DFT results

formula; space group; system; method; computed band gap [eV]; experimental value
In3GaP4; I-42m; start: r²SCAN; GW (G₀W₀@r2SCAN); 1.64; In0.75Ga0.25P (P63mc): band gap = 1.6 eV (nanostructure, 10 K, photoluminescence assigned to band-to-band emission)
LFP (LiFePO4); Pnma; -; r2SCAN meta-GGA; 1.35; -
ordered Ga0.5Al0.5N; P3m1; start: r²SCAN; GW (G₀W₀@r2SCAN); 4.70; -
ordered Mg0.5Zn0.5S; P-4m2; -; r2SCAN meta-GGA; 3.23; -